Computed values

Task: estimate the LDA result for Zr3Bi (P63/mmc).
Answer: density of states within about 0.2 eV of the Fermi level 1.238 states/eV per atom

Q: What does PBE give for α-Tl?
A: The density of states within about 0.2 eV of the Fermi level is 0.462 states/eV per atom, the mean Fermi velocity is 10.54 10⁵ m/s, the shear modulus (Hill average) is 5.26 GPa, the Young's modulus (Hill average) is 14.83 GPa, the elastic constant C11 is 29.66 GPa and the elastic constant C12 is 25.22 GPa.
In experiments on it, the shear modulus is 2.75 GPa (hcp), the Young's modulus is 8 GPa (hcp), the C11 is 41.9 GPa (α-Tl, hcp) and the C12 is 35.4 GPa (single crystal, 300 K, ultrasonic pulse-echo).

Task: estimate the PBE result for intermetallic Li3Sn2Bi2 (C2/m, No. 12).
Answer: density of states within about 0.2 eV of the Fermi level 0.391 states/eV per atom

Q: What does PBE give for wilkmanite (Ni3Se4) ((010)-plane biaxial strain: +1.5%)?
A: The density of states within about 0.2 eV of the Fermi level is 0.606 states/eV per atom, the energy relative to the unstrained cell is 2.823 meV/atom and the mean in-plane stress, positive in tension is 1.829 GPa.

Q: What does WC give for ZrHfCN (R3m, No. 160) (at the lattice parameters of ZrTaCN)?
A: The density of states within about 0.2 eV of the Fermi level is 0.233 states/eV per atom and the mean Fermi velocity is 8.640 10⁵ m/s.

Task: estimate the PBEsol result for CeCdCuO4 (cerium cadmium copper oxide) (I4mm, No. 107) (+0.5% strain applied along the [110] axis).
Answer: density of states within about 0.2 eV of the Fermi level 0.162 states/eV per atom, energy relative to the unstrained cell 0.201 meV/atom and uniaxial stress, positive in tension 1.263 GPa

Q: What does LDA give for intermetallic TiCo2Al2 (I4/mmm, No. 139) ((001)-plane biaxial strain: +2%)?
A: The density of states within about 0.2 eV of the Fermi level is 1.036 states/eV per atom, the spin polarisation near the Fermi level is -24.91 % and the largest spin moment on one atom is 1.205 μB.

Task: estimate the PBE result for Ba2BiSbO6 (P4/mmm, No. 123) (strained +3.6% in shear between [001] and [110]).
Answer: density of states within about 0.2 eV of the Fermi level 0.161 states/eV per atom, energy relative to the unstrained cell 3.595 meV/atom and shear stress 1.835 GPa

Q: What does PBE give for VMo3P4 (vanadium molybdenum phosphide) (Pmm2, No. 25)?
A: The density of states within about 0.2 eV of the Fermi level is 0.554 states/eV per atom.

Task: estimate the r²SCAN+rVV10 result for CuGaS2 (copper gallium sulfide) (P4/mmm, No. 123) (-2.4% strain applied along the [001] axis).
Answer: density of states within about 0.2 eV of the Fermi level 0.344 states/eV per atom, mean Fermi velocity 7.035 10⁵ m/s, energy relative to the unstrained cell 5.467 meV/atom and uniaxial stress, positive in tension -4.774 GPa

Task: estimate the PBEsol result for Li2NbOsN6 (R-3) (on the lattice of Li2NbOsO6).
Answer: density of states within about 0.2 eV of the Fermi level 0.878 states/eV per atom

Task: estimate the WC result for fluorite-type ScH2 (Fm-3m, No. 225).
Answer: density of states within about 0.2 eV of the Fermi level 0.235 states/eV per atom and mean Fermi velocity 5.604 10⁵ m/s